Simulation summary

When CoCuS$_{2}$ (R$\bar{3}$m) is calculated with r²SCAN+rVV10, the cell volume per atom is 15.9 A^3/atom. We ran SevenNet-0 (machine-learned potential) on Au$_{3}$PdCu$_{2}$Ca$_{6}$ (Cmmm) and found that its cell volume per atom is 23.3 A^3/atom. When Pd8Al2Sb (C2/m) is calculated with DFT (PBEsol), the cell volume per atom is 15.0 A^3/atom. We ran MACE-MPA-0 (machine-learned potential) on PbAl2SnO6 (Amm2) and found that its cell volume per atom is 11.6 A^3/atom. When Pt$_{2}$NiFe$_{2}$V (I4mm) is calculated with SevenNet-0 (machine-learned potential), the cell volume per atom is 13.1 A^3/atom. We ran DFT (r2SCAN) on Ni5In3 (Cmmm) and found that its cell volume per atom is 14.0 A^3/atom. We ran PET-OMAD-S (machine-learned potential) on AlAu (P4/nmm) and found that its cell volume per atom is 16.4 A^3/atom. When chalcopyrite AgInS2 (I-42d) is calculated with DFT (PBEsol), the cell volume per atom is 23.8 A^3/atom. In experiments on it, the volume is 24.16 Å³/atom (diffraction). We ran DFT (r2SCAN) on Sr$_{3}$BaO$_{4}$ (Amm2) (remark: doubtful: two programs disagree under PBEsol) and found that its cell volume per atom is 23.8 A^3/atom. When Cr4CP3 (C2) is calculated with MACE-MPA-0 (machine-learned potential), the cell volume per atom is 10.7 A^3/atom. We ran DFT (PBEsol) on SrBi2HfSO5 (P1) and found that its cell volume per atom is 17.4 A^3/atom. We ran MACE-MPA-0 (machine-learned potential) on Sc$_{2}$TeS (P6$_{3}$/mmc) and found that its cell volume per atom is 21.2 A^3/atom. When In$_{6}$NiRh$_{5}$ (P2/m) is calculated with r²SCAN+rVV10, the cell volume per atom is 16.1 A^3/atom. When CsK3Ac4Cl16 (R-3m) is calculated with PET-MAD-S 1.6 (machine-learned potential), the cell volume per atom is 31.9 A^3/atom. When AlCu$_{2}$Pt (F$\bar{4}$3m) is calculated with EAM (force field), the cell volume per atom is 12.8 A^3/atom. We ran r²SCAN+D3(BJ) on ReW$_{4}$S$_{9}$Te (Cm) and found that its cell volume per atom is 18.9 A^3/atom.